Calculated properties

We ran DFT (PBEsol) on Hf2S (space group P-3m1) and found that its DOS within ~0.2 eV of E<sub>F</sub> is 0.268 states/eV per atom, its average electron speed at the Fermi level is 5.009 10⁵ m/s, its ħω_p (directional average) is 3.511 eV, its bare in-plane plasma frequency ω<sub>p</sub>,ab is 2.961 eV, its Drude plasma energy ħω_p along the c axis is 4.410 eV and its bulk resistivity × MFP, directional mean is 24.94 10⁻¹⁶ Ω m². When orthorhombic ZnAs (at 12 gigapascals) is calculated with DFT (PBEsol), the lowest zone-center optical phonon frequency (negative if imaginary) is 40.06 cm^-1, the orientation-averaged phonon thermal conductivity at 300 K is 3.146 W m-1 K-1 and the average lattice thermal conductivity of the isotopically pure crystal at 300 K is 3.162 W m-1 K-1. In the lab, ZnAs (Pbca) at ambient pressure shows a thermal conductivity of 2 W/(m K) (295 K, total conductivity measured at 2-400 K). When YScInN<sub>3</sub> (space group No. 44) (-1% isotropic strain within the (001) plane) is calculated with DFT (PBEsol), the total energy per atom referenced to zero strain is 3.159 meV/atom and the mean in-plane stress σ<sub>∥</sub> (positive = tensile) is -3.960 GPa. We ran OFR2 on Ta<sub>6</sub>Zn<sub>2</sub>AlIn<sub>3</sub> (space group No. 107) and found that its DOS within ~0.4 eV of E<sub>F</sub> is 0.405 states/eV per atom. We ran DFT (PBEsol) on BaNi<sub>3</sub> (space group No. 166) and found that its formation energy per atom is 0.00 eV/atom. When Sr<sub>2</sub>AuP (space group No. 225) is calculated with r2SCAN meta-GGA, the formation energy per atom is -1.04 eV/atom. We ran HISS on CaLa2ZrO6 (space group R-3) and found that its calculated electronic band gap is 6.73 eV. When Ti4AgAl5 (space group P4/mmm) is calculated with HSE06 hybrid DFT, the formation energy per atom is -0.39 eV/atom. When AgInTe<sub>2</sub> (space group No. 115) is calculated with DFT (PBEsol) (remark: without LO-TO splitting), the highest optical phonon frequency at Γ is 170 cm^-1. When AgInTe2 (I-42d) is measured, the highest zone-centre phonon is 168 cm⁻¹ (far-infrared reflectivity). We ran HSE06 hybrid DFT on TaGaSCl<sub>4</sub> (space group No. 5) and found that its calculated electronic band gap is 2.88 eV. We ran vdW-DF3-opt1 on N (space group No. 20) (at 1 gigapascals) and found that its volume per atom is 16.8 Å³ per atom. When ordered GaAs<sub>0.5</sub>Sb<sub>0.5</sub> (space group No. 156) is calculated with r2SCAN meta-GGA, the lowest zone-center optical phonon frequency (negative if imaginary) is 40.24 cm^-1.